Simulation summary

| Compound | Symmetry | Functional | Volume per atom [Å³/atom] | experiment |
|---|---|---|---|---|
| PbO2 | C2/m | hybrid DFT (HSE06) | 14.7 | PbO2 (P42/mnm): volume 13.87 Å³/atom (diffraction) |
| CuSi2P3 | Cm | TM | 17.6 | - |
| InPdZr | Cmcm | DFT (PBEsol) | 18.9 | - |
| HfAg2BaSe4 | I222 | DFT (r2SCAN) | 28.5 | - |